Formula; Space group; System; Functional; Remark; Result; experiment
Pt5Au; P4/mmm, No. 123; external pressure of 5 GPa; r2SCAN; -; volume per atom 15.3 A^3/atom; -
BeSiAs2; Pna21, No. 33; -; HSE06; -; lowest zone-center optical phonon frequency (negative if imaginary) 89.96 cm⁻¹; -
CaThF6; Fm-3m, No. 225; -; HSE06; -; "c44 7.16 GPa; νH 0.329"; -
RuPtGeSi; Pmc21, No. 26; -; r2SCAN; -; density of states within about 0.2 eV of the Fermi energy 0.083 states/eV per atom; -
InAl4As4Sb; R3m, No. 160; -; r2SCAN; -; ΔHf -0.49 eV/atom; -
SrFe2SiP; I4mm; on the lattice of CaFe2SiP; r2SCAN; without LO-TO splitting; highest optical phonon frequency at Γ 456 cm⁻¹; -
10H-SiC; P3m1; +0.5% uniaxial strain along [0001]; Tersoff (force field); -; volume per atom 10.4 A^3/atom; unstrained SiC (P3m1): volume 10.34 Å³/atom (diffraction)
CrMo2Pd6Zn3; Cmmm, No. 65; -; PBEsol; "not the ground state; without LO-TO splitting"; highest optical phonon frequency at Γ 235 cm⁻¹; -
Ba2CN2O; R-3m, No. 166; -; r2SCAN; -; volume per atom 20.4 A^3/atom; -
SrCa3Ge4; Cm; +2% uniaxial strain along [100], other dimensions held; PBEsol; without LO-TO splitting; highest optical phonon frequency at Γ 211 cm⁻¹; -
SrLaSi4; I-4m2, No. 119; -; PET-MAD-S 1.6 (machine-learned potential); -; "Hill shear modulus 38.92 GPa; E_VRH 96.15 GPa; c11 91.82 GPa; c12 34.73 GPa; c13 39.94 GPa; c33 145.2 GPa"; -
SnPb3; Pm-3m, No. 221; -; LAK; -; volume per atom 33.8 A^3/atom; -
VNb; Cmmm, No. 65; -; MS-B86bl; -; "density of states within about 0.2 eV of the Fermi energy 1.552 states/eV per atom; mean Fermi speed 4.140 10⁵ m/s"; -
Sr2IrNiO6; I4/m; -; r2SCAN; -; volume per atom 12.1 A^3/atom; -
Al4PAs2Sb; I-4; on the lattice of Ga4PAs2Sb; r2SCANh; -; computed bandgap 1.84 eV; -
HfPbSe3Te; P3m1, No. 156; +2.4% (0001) biaxial strain; HSE06+D3(BJ); -; volume per atom 26.7 A^3/atom; -